orthorhombic CoSe2; r2SCAN+rVV10; atomic volume 17.2 Å3/atom; vs measured: CoSe2 (Pa-3): volume 16.76 Å³/atom (diffraction)